DFT-r2SCAN run on Zr5ZnSn3 [P6_3/mcm, No. 193] finished: V/N = 21.3 Å3/atom
r2SCAN+rVV10 run on NaTl3Te2 [C2/m, No. 12] finished: formation enthalpy = -0.47 eV atom⁻¹
DFT-r2SCAN run on β-NaAlO2(110) slab (remark: may be polar) finished: γ_surf = 1.54 J/m^2
Boltzmann equation in r2SCAN+U, with Ba's mass set to 55 run on 9R-BaMnO3 [R-3m], temperature: 300, mass of: Ba, mass: 55.0 (remark: without scattering by spins) finished: Tr(κph)/3 at T = 300 K from the phonon Boltzmann equation at the r2SCAN+U level, with one atomic species assigned a different mass = 7.84 W/m·K, phonon thermal conductivity κph in the best heat-conducting direction at 300 K with the mass of one atomic species altered (Boltzmann transport, r2SCAN with a Hubbard U correction) = 8.58 W/m·K, lattice thermal conductivity along the least conductive direction at 300 K (BTE, r2SCAN+U, atomic mass of one element modified) = 7.47 W/m·K, ratio of κph in the most conductive direction to that in the least conductive at 300 K with one element assigned a different mass (BTE, r2SCAN with Hubbard U) = 1.15, directionally averaged lattice thermal conductivity of the isotopically pure crystal at 300 K from the Boltzmann transport equation using r²SCAN+U, with an altered atomic mass for one element = 7.86 W/m·K, κ_lat(300 K) along the a axis from the BTE with r2SCAN+U force constants and mass substitution on one element = 7.47 W/m·K
phonons alone in PBEsol, with the spins held in order, at 300 K run on Fe10Al6B [P-31m, No. 162] finished: electron MFP for e-ph scattering ℓe-ph(300 K) = 7.5 nm, phonon contribution to the electrical resistivity at 300 K = 39.74 uOhm cm
DFT-r2SCAN run on LaCu2Al4Si [Pmm2, No. 25] finished: D_calc = 4.71 g/cm^3, energy relative to competing phases = 113 meV per atom, cohesive energy (E_coh) = 4.21 eV atom⁻¹, DOS at EF = 0.21 per eV per atom
DFT-r2SCAN run on Ta5W4(110) slab [I4/mmm, No. 139] finished: work function φ = 4.85 eV
r2SCAN+rVV10 run on Bi2Sn2Te5 [P-3m1, No. 164] finished: Λ at κ_cum/κL = 0.5 (r2SCAN phonon BTE, 300 K) = 10.7 nm, τ_4ph⁻¹/τ_tot⁻¹ for heat-carrying modes (r2SCAN-BTE, T = 300 K) = 11.8 %
DFT-r2SCAN run on Co2GeAs [P2_1/c, No. 14] finished: D_calc = 8.53 g/cm^3, energy relative to competing phases = -10 meV per atom, cohesive energy (E_coh) = 4.20 eV atom⁻¹, DOS at EF = 0.20 per eV per atom
DFT-r2SCAN run on Fe6RhSi [P4/mmm], (100) surface finished: γ_surf = 2.18 J/m^2
DFT-r2SCAN run on Pd2ThO4 [I4_1/a, No. 88] finished: V/N = 12.8 Å3/atom
DFT-HSE06 run on Zr3Al2N [P4_132, No. 213] finished: thermal-conductivity-weighted median phonon mean free path at 300 K from HSE06 BTE calculations = 68.8 nm, 4ph share of the total scattering rate of heat-carrying phonons at 300 K (HSE06 phonon BTE) = 2.2 %
anisotropic Eliashberg theory in r2SCAN run on antiperovskite La3InN [Pm-3m, No. 221] finished: anisotropic Migdal–Eliashberg critical temperature Tc (r²SCAN, SOC-corrected where applicable) = 0.0 K
r2SCAN+rVV10, without spin-orbit coupling, at 300 K run on Rb3TeSe2 [P-62m] finished: electron effective mass for density of states calculations = 2.40 m₀, hole density-of-states effective mass = 4.88 m₀
DFT-r2SCAN run on Ti10Ga3Sb3 [Fmm2, No. 42] finished: largest local moment = 0.38 μB, saturation magnetization = 0.00 T, magnitude of the spin polarization at the Fermi level = 0.00 %, lowest energy among non-FM spin configurations, referenced to FM = -11 meV per magnetic atom
DFT-HSE06 run on GdCuS2 [P21/c] finished: calculated minimum vertical gap between the valence and conduction bands = 2.19 eV
LAK run on In3VO6 [R-3, No. 148] finished: calculated Eg,dir − Eg (LAK) = 0.26 eV
r2SCAN+rVV10 run on RbSnTe3 [P-1, No. 2] finished: compression modulus = 15 GPa
DFT-r2SCAN run on Ti6SiN4 [Cmcm, No. 63] finished: shear modulus μ = 133 GPa, Young's modulus = 333 GPa
DFT-HSE06 run on Li2PbGeO4 [I-42m, No. 121] finished: calculated bandgap = 3.97 eV
r2SCAN with independent particles and HSE06's gap, where absorption reaches 1 per μm run on Ca2Ti3O8 [C2/m, No. 12], gap: HSE06, wavelength: 589, thickness: 500 (remark: by direct transitions alone, 0.24 eV above the indirect gap) finished: E(α = 1 μm⁻¹) = 4.70 eV
DFT-PBEsol run on FeB2 [Pnma, No. 62] finished: V/N = 7.0 Å3/atom; vs expt.: FeB2 (P6/mmm): volume 8.12 Å³/atom (diffraction)
DFT-r2SCAN run on Sc4SeS4(001) slab [C2/m, No. 12] finished: work function φ = 3.97 eV
optB86b-vdW run on Tb [P6_3/mmc, No. 194] finished: formation enthalpy = -0.01 eV atom⁻¹
r2SCAN+rVV10 run on In2SnS(102) slab [I-42d, No. 122] finished: γ_surf = 0.57 J/m^2
r2SCAN+rVV10 run on Ra2PrInTe5 [Cmc21] finished: D_calc = 6.39 g/cm^3, energy relative to competing phases = -18 meV per atom
DFT-r2SCAN run on beta-MgMoO4(110) slab finished: valence band maximum below the vacuum level = 7.16 eV
DFT-r2SCAN run on Fe3InGe2(11-21) slab [P6/mmm, No. 191] finished: γ_surf = 1.45 J/m^2
DFT-HSE06 run on 3R-LaCuO2 finished: BTE-calculated κ_latt in the direction of easiest heat flow at 300 K (DFT-HSE06) = 24.25 W/m·K
DFT-r2SCAN run on MgHf2N3(130) slab [Immm, No. 71] finished: work function φ = 1.92 eV
r2SCAN, from the optical spectrum run on Mg9Ag11In4 [Cmmm, No. 65] finished: intraband plasma energy ħω_p = 5.08 eV
r2SCAN+U run on CaCu3Ti4O12 [Im-3, No. 204] finished: D_calc = 5.04 g/cm^3, energy relative to competing phases = 1 meV per atom